alpha-CuSCN | BEEF-vdW | E_form: 0.16 eV atom⁻¹
zincblende CuCl | PBE+D3 (remark: of the electrons alone, at long wavelengths) | refractive index n: 2.28 | refractive index anisotropy (Δn): 0.000 [experiment: refractive index = 2 (zincblende, single crystal, n0)]
MoVO5 (space group P4/n, No. 85) | PBEsol | E_form: -2.15 eV atom⁻¹
InGdBa2Te5 (space group Cmc2_1, No. 36) | optB86b-vdW | computed lowest direct bandgap: 0.54 eV
rocksalt VN | revPBE+D3 | spin magnetic moment of V: 0.00 μ_B
La2O6S (space group C2/c, No. 15) | r²SCAN+rVV10 | energy of cohesion: 6.20 eV atom⁻¹
K2EuSiSe5 (space group P21/c) | r²SCAN+D3 | net magnetization: 0.78 Bohr magnetons per atom
wurtzite ZnS, r2SCAN-optimized structure | G0W0 from r²SCAN, plus r²SCAN's shift by spin-orbit coupling | computed lowest direct bandgap: 3.75 eV [experiment: band gap = 3.91 eV (2H, 2 K, gap at Gamma)]
Bi4Pb7Se13 (space group C2/m, No. 12) | vdW-DF-cx | E_form: -0.46 eV atom⁻¹
Ga3CuK2Se6 (space group C2/c, No. 15) | MS2 | mean atomic volume: 26.3 Å³ per atom [experiment: volume = 26.18 Å³/atom (293 K, diffraction)]
rocksalt NaI | HSEsol | isotropic shear modulus: 9.59 GPa | Young's modulus of a randomly oriented polycrystal: 24.3 GPa | polycrystalline Poisson's ratio ν: 0.265 | elastic stiffness constant C11: 36.0 GPa | elastic stiffness constant C12: 7.8 GPa | elastic stiffness constant C13: 7.8 GPa [experiment: shear modulus = 8.6 GPa (rock salt, single crystal, 295 K, Hill average of single-crystal constants, ultrasonic pulse), Young's modulus = 21.85 GPa (NaCl structure, polycrystal, 298 K, Voigt-Reuss-Hill average of single-crystal constants, from single-crystal elastic constants), Poisson's ratio = 0.274 (298.15 K), C11 = 30.3 GPa (295 K), C12 = 8.8 GPa (NaCl structure, single crystal, 298 K, adiabatic, ultrasonic)]
Sr2PbO4-type SnCd2O4, r2SCAN-optimized structure | CAM-B3LYP | computed lowest direct bandgap: 5.06 eV